| compound | space group | system | measured | theory | remark | calculated Eg [eV] |
|---|---|---|---|---|---|---|
| ordered Al0.5Sc0.25Ga0.25N | No. 8 | - | - | HSE06 | - | 3.28 |
| ordered Ga0.5Al0.5As0.5Sb0.5 | No. 156 | - | - | HSEsol | - | 0.78 |
| InBP2 | No. 156 | (11-20) slab, d_slab = 5.4 Å | - | LDA | - | 0.00 |
| magnesium metasilicate (MgSiO3) | No. 12 | - | MgSiO3 (enstatite, Pbca): band gap 8.8 eV (300 K, normal-incidence specular reflectance) | PBE+D3(BJ) | - | 4.65 |
| In3P2Sb | No. 44 | (010) slab, d_slab = 19.4 Å | - | AM05 | - | 0.48 |
| reidite (zirconium orthosilicate) | - | (001) slab, d_slab = 10.6 Å | bulk ZrSiO4 (phase not stated): band gap 6.5 eV (approximate) | HSE06@PBE | - | 6.05 |
| SnAl2CdSb4 | No. 8 | (010) slab, d_slab = 11.2 Å | - | vdW-DF | - | 0.46 |
| chalcopyrite magnesium germanium arsenide | - | (110) slab, d_slab = 8.4 Å | - | HSE06 | - | 1.49 |
| gallium(II) sulfide (GaS) | No. 166 | isolated sheet, layer count 2 | GaS (3-layer polytype, R-3m): band gap 2.55 eV (film, room-temperature photoluminescence) | r2SCAN+D3(BJ) | - | 2.46 |
| AlCoMnSi | No. 216 | (110) slab, d_slab = 5.9 Å | - | PBEsol | doubtful | 0.00 |
| ordered Hf0.5Ti0.5Ge0.5Si1.5 | No. 5 | (100) slab, d_slab = 6.5 Å | - | PBEsol | - | 0.00 |
| hexagonal sodium antimonide | No. 194 | (0001) slab, d_slab = 14.2 Å | Na3Sb (hexagonal, Na3As type, P63/mmc): band gap 1.1 eV (n-type) | HSE06 | - | 1.13 |